Computed values

According to PBE, hcp Ni (P63/mmc) (remark: doubtful) has a net magnetic moment of 0.6 μB per atom. When Ni (Fm-3m) is measured, the saturation moment per atom is 0.62 μB (experimental value quoted from the CRC Handbook).